| Formula | Space group | Case | lab value | Theory | Result |
|---|---|---|---|---|---|
| InAlN2 | R3m | +3% biaxial strain in the (10-10) plane | - | r2SCAN | lattice constant a 3.275 Å; lattice constant c 16.92 Å; density 5.255 g/cm³; mean distance to the nearest neighbour 1.970 Å; shortest distance from In to its first shell of neighbours 2.126 Å; longest distance from In to its first shell of neighbours 2.234 Å |
| BrHHg | No. 1 | - | - | PBEsol | lattice constant a 4.003 Å; lattice constant b 4.004 Å; density 5.663 g/cm³; mean distance to the nearest neighbour 2.053 Å; mean distance from Hg to its 4 nearest neighbours 2.749 Å |
| HfTi₄Zr | No. 71 | - | - | r2SCAN | lattice constant a 4.707 Å; lattice constant b 5.981 Å; lattice constant c 8.146 Å; density 6.678 g/cm³; mean distance to the nearest neighbour 2.807 Å; mean distance from Zr to its 14 nearest neighbours 3.086 Å |
| monoclinic Ga2S3 | Cc | - | a = 11.117, b = 6.404, c = 7.03 Å (powder, X-ray diffraction, on the paper's own axes), density 3.77 g/cm³ (monoclinic, wurtzite superstructure) | r2SCAN | lattice constant a 11.26 Å; lattice constant b 6.458 Å; lattice constant c 7.060 Å; density 3.561 g/cm³; β of the conventional cell 121.1 °; longest distance from Ga to its first shell of neighbours 2.334 Å |
| As₃Ga₄In₂P₃ | No. 156 | - | - | r2SCAN | lattice constant a 4.033 Å; lattice constant c 19.86 Å; density 4.904 g/cm³; mean distance to the nearest neighbour 2.431 Å |
| La2O2Se | I4/mmm | - | - | r2SCAN | lattice constant a 4.020 Å; lattice constant c 12.77 Å; density 6.260 g/cm³; mean distance to the nearest neighbour 2.580 Å; shortest distance from Se to its first shell of neighbours 3.446 Å; longest distance from Se to its first shell of neighbours 4.434 Å |
| In4PSb3 | P3m1 | - | - | r2SCAN | lattice constant a 4.511 Å; lattice constant c 14.87 Å; density 5.421 g/cm³; mean distance to the nearest neighbour 2.730 Å |
| NbMoPd | P4/nmm | +1% biaxial strain in the (001) plane | - | r2SCAN | lattice constant a 3.272 Å; lattice constant c 9.161 Å; density 9.997 g/cm³; mean distance to the nearest neighbour 2.716 Å; shortest distance from Pd to its first shell of neighbours 2.696 Å; longest distance from Pd to its first shell of neighbours 3.272 Å |
| CuIrMg₄ | No. 97 | - | - | r2SCAN | lattice constant a 6.338 Å; lattice constant c 5.366 Å; density 5.438 g/cm³; mean distance to the nearest neighbour 2.689 Å; mean distance from Cu to its 10 nearest neighbours 2.690 Å |
| CdCl₄Rb₂ | No. 139 | - | a = 5.195, c = 16.13 Å (single crystal, 295 K, single-crystal X-ray diffraction) | r2SCAN | lattice constant a 5.220 Å; lattice constant c 16.25 Å; density 3.190 g/cm³; mean distance to the nearest neighbour 2.790 Å |
| BaMg2AgGe | I4mm | - | - | r2SCAN | lattice constant a 4.591 Å; lattice constant c 12.14 Å; density 4.756 g/cm³; mean distance to the nearest neighbour 2.915 Å |
| CS₂ | No. 64 | at 1.5 GPa | CS2 (Cmce): a = 6.344, b = 5.524, c = 8.997 Å (single crystal, 143 K, single-crystal X-ray diffraction, on the paper's own axes); CS2 (Cmce) at ambient pressure: density 1.554 g/cm³ | HSE06+D3 | lattice constant a 6.069 Å; lattice constant b 5.245 Å; lattice constant c 8.983 Å; density 1.768 g/cm³; mean distance to the nearest neighbour 1.541 Å; shortest distance from C to its first shell of neighbours 1.541 Å |
| Cu₂GeMgSe₄ | No. 121 | -3% uniaxial deformation along [001] | - | r2SCAN | lattice constant a 5.785 Å; lattice constant c 10.73 Å; density 4.995 g/cm³; mean distance to the nearest neighbour 2.422 Å; shortest distance from Cu to its first shell of neighbours 2.403 Å; longest distance from Cu to its first shell of neighbours 2.403 Å |
| ordered In₀.₂₅Ga₀.₂₅Al₀.₅Sb₀.₅As₀.₅ | No. 8 | +3.6% uniaxial deformation along [010] | - | HSE06 | lattice constant a 14.01 Å; lattice constant b 4.400 Å; lattice constant c 7.319 Å; density 4.737 g/cm³; mean distance to the nearest neighbour 2.554 Å; shortest distance from Sb to its first shell of neighbours 2.631 Å |
| Ca₃S₄Sb₂Te₂ | No. 166 | - | - | r²SCAN+D3(BJ) | lattice constant a 4.076 Å; lattice constant c 59.91 Å; density 4.318 g/cm³; mean distance to the nearest neighbour 2.879 Å; shortest distance from Ca to its first shell of neighbours 2.837 Å; longest distance from Ca to its first shell of neighbours 2.853 Å |
| Co₆TaW | No. 123 | - | - | r2SCAN | lattice constant a 3.580 Å; lattice constant c 7.155 Å; density 13.01 g/cm³; mean distance to the nearest neighbour 2.508 Å |
| Cu₂SnZr | No. 194 | - | - | r2SCAN | lattice constant a 4.294 Å; lattice constant c 8.438 Å; density 8.309 g/cm³; mean distance to the nearest neighbour 2.591 Å |
| BiSbTe | No. 12 | at 1 GPa | - | r²SCAN+D3(BJ) | lattice constant a 6.126 Å; lattice constant b 6.100 Å; lattice constant c 10.58 Å; density 7.722 g/cm³; mean distance to the nearest neighbour 2.963 Å; mean distance from the Sb site to its first shell of neighbours 2.888 Å |
| Ag₂CdGeSe₂Te₂ | No. 5 | -0.5% uniaxial deformation along [010] | - | r2SCAN | lattice constant a 13.80 Å; lattice constant b 6.102 Å; lattice constant c 6.120 Å; density 5.798 g/cm³; mean distance to the nearest neighbour 2.549 Å; shortest distance from Te to its first shell of neighbours 2.615 Å |
| TiMoRu6 | P4/mmm | - | - | PBEsol | lattice constant a 3.808 Å; lattice constant c 7.620 Å; density 11.27 g/cm³; mean distance to the nearest neighbour 2.682 Å |
| AgCu₅ | No. 123 | - | - | r2SCAN | lattice constant a 2.669 Å; lattice constant c 10.48 Å; density 9.460 g/cm³; mean distance to the nearest neighbour 2.524 Å; shortest distance from Cu to its first shell of neighbours 2.493 Å; longest distance from Cu to its first shell of neighbours 2.735 Å |
| CdO | No. 87 | - | CdO (cubic, Fm-3m): density 8150 kg/m³ (298 K) | r2SCAN | lattice constant a 9.066 Å; lattice constant c 3.760 Å; density 5.520 g/cm³; mean distance to the nearest neighbour 2.121 Å |
| In3SbS3 | Cm | - | - | r2SCAN | lattice constant a 14.42 Å; lattice constant b 4.197 Å; lattice constant c 7.354 Å; density 4.284 g/cm³; mean distance to the nearest neighbour 2.505 Å; β of the conventional cell 101.5 ° |
| Sc2Se3 | Pnma | +1.5% biaxial strain in the (001) plane | unstrained Sc2Se3 (Sc2S3 type, orthorhombic, Fddd): density 4.55 g/cm³ (298 K) | HSE06 | lattice constant a 10.71 Å; lattice constant b 3.829 Å; lattice constant c 10.45 Å; density 5.066 g/cm³; mean distance to the nearest neighbour 2.756 Å; shortest distance from Se to its first shell of neighbours 2.749 Å |